Computed values

According to DFT-HSE06, ThNp3O8 (space group Pm-3m) has a theoretical smallest direct band-gap energy Eg,dir of 3.10 eV.
At the DFT-r2SCAN level, orthorhombic Pt₃B (space group P222₁, #17) shows a heat of formation of -0.2 eV per atom.
At the r2SCAN+rVV10 level, cubic K₈PdI₆ (space group Fm-3m, #225) shows a volume per atom of 46 Å³/atom.
When MoN (hexagonal) is measured, the density is 9.18 g/cm³ (theoretical (full) density). According to DFT-r2SCAN, orthorhombic MoN (space group Pnma, #62) has a density ρ of 9.08 g/cm3, a cohesive energy per atom of 5.72 eV per atom and a DOS at EF of 0.36 per eV per atom.
At the DFT-r2SCAN level, a monoclinic Ta₃₅WN₁₈(201) slab (space group Cm, #8) shows a surface energy γ of 2.9 J m-2.
At the DFT-HSE06 level, BaY2F8 (space group C2/m) shows a theoretical smallest direct band-gap energy Eg,dir of 9.62 eV.
At the r2SCAN+rVV10 level, a hexagonal HgMoSe₂(0001) slab (space group P-6m2, #187) shows a surface energy γ of 0.2 J m-2.
At the r2SCAN+rVV10 level, a cubic HfTa₃(210) slab (space group Fm-3m, #225) shows a workfunction of 4.1 eV.
In the lab, MgF2 (P42/mnm) shows a volume of 10.88 Å³/atom (diffraction). At the DFT-r2SCAN level, fluorite-type MgF2 (space group Fm-3m) shows a volume per atom of 10 Å³/atom.
At the r2SCAN+rVV10 level, monoclinic K₂NaBiO₄ (space group P2/c, #13) shows a heat of formation of -1.5 eV per atom.
According to DFT-r2SCAN, a tetragonal BaW₂₄Al₆B₂₄(001) slab (space group P-42m, #111) has a surface energy γ of 0.7 J m-2.
According to r2SCAN+rVV10, orthorhombic Ti₁₃W₂O₃₂ (space group Fmmm, #69) has a heat of formation of -3.2 eV per atom.
At the DFT-r2SCAN level, tetragonal Fe₅B₂As (space group I4/mcm, #140) shows a shear elastic modulus of 110 GPa and a tensile modulus of 273 GPa.
According to DFT-PBEsol, an orthorhombic LaNiC₂(211) slab (space group Amm2, #38) (no spin) has a surface energy γ of 1.5 J m-2.
At the DFT-r2SCAN level, monoclinic HfTi₂O₆ (space group Pm, #6) (no spin) shows a density ρ of 5.97 g/cm3 and a cohesive energy per atom of 7.09 eV per atom.
At the r2SCAN+rVV10 level, tetragonal Mg₈Al₁₁Sn₈As₂₇ (space group I-4, #82) shows a decomposition energy (negative if stable) of 35 meV/atom.
At the DFT-r2SCAN level, tetragonal NaCaGd₂AlTiO₈ (space group P-42₁m, #113) shows a density ρ of 5.71 g/cm3 and a cohesive energy per atom of 6.36 eV per atom.
According to DFT-r2SCAN, a monoclinic Ba₂AuI₃(001) slab (space group P2₁/m, #11) has a surface energy γ of 0.2 J m-2.
As measured, LiBr (Fm-3m) has a band gap of 7.6 eV. According to DFT-HSE06, wurtzite LiBr has a theoretical smallest direct band-gap energy Eg,dir of 6.21 eV.
According to DFT-r2SCAN, a trigonal Pt₇RhO₁₅F(10-10) slab (space group P3₁, #144) (remark: may be polar) has a surface energy γ of 1.7 J m-2.
At the DFT-r2SCAN level, cubic BAs (space group F-43m) shows a net magnetization of 0.0 Bohr magnetons per atom.
According to DFT-r2SCAN, orthorhombic NiRuP₂ (space group Pmn2₁, #31) has a theoretical electronic band gap of 0.0 eV.
According to DFT-HSE06, monoclinic ordered Ba₃.₅Sr₀.₅Pb₃TiO₁₂ (space group Cm, #8) has a heat of formation of -2.1 eV per atom.
At the DFT-r2SCAN level, cubic Ni₇Al (space group Fm-3m, #225) shows a net magnetization of 0.5 Bohr magnetons per atom.
According to DFT-r2SCAN, the (01-12) surface of Fe2Co (space group P-3m1) has a workfunction of 4.9 eV.
According to DFT-r2SCAN, trigonal MgIn₄SnTe₄I₃Br (space group P3m1, #156) has a B0 of 13 GPa.
According to r2SCAN+U, α-AgVO₃ has a B0 of 42 GPa.
According to r2SCAN+rVV10, orthorhombic AgMg₃Pd(PO₄)₃ (space group Imma, #74) has a B0 of 113 GPa.
According to DFT-r2SCAN, triclinic Li₂Ca₉BiNi₄Si₈O₃₂ (space group P1, #1) has a density ρ of 3.69 g/cm3 and a cohesive energy per atom of 5.84 eV per atom.
According to DFT-r2SCAN, trigonal Zr₃Sn₂C₂ (space group P-3m1, #164) has a heat of formation of -0.8 eV per atom.
At the DFT-r2SCAN level, monoclinic Ni₁₆Ge₄Si₄C (space group Cm, #8) (no spin) shows a volume per atom of 11 Å³/atom.
According to r2SCAN+U, a tetragonal Ba₃Fe₂TiO₈(100) slab (space group P4/mmm, #123) has a surface energy γ of 1.0 J m-2.